SnPb2Si3Ge6 [P31m], -0.8% biaxial strain in the (0001) plane / PET-OMat-S (machine-learned potential) / lowest optical phonon at the zone centre (negative if imaginary): 29.54 cm⁻¹
CdI2-type hafnium disulphide, -1% biaxial strain in the (0001) plane / PBE+D3(BJ) / lowest optical phonon at the zone centre (negative if imaginary): 153.7 cm⁻¹ / mean electronic relative permittivity: 9.377 / long-wavelength refractive index (mean over directions): 3.062 [measured: unstrained HfS2 (P-3m1): electronic permittivity 6.2 (in the basal plane), refractive index 2.49]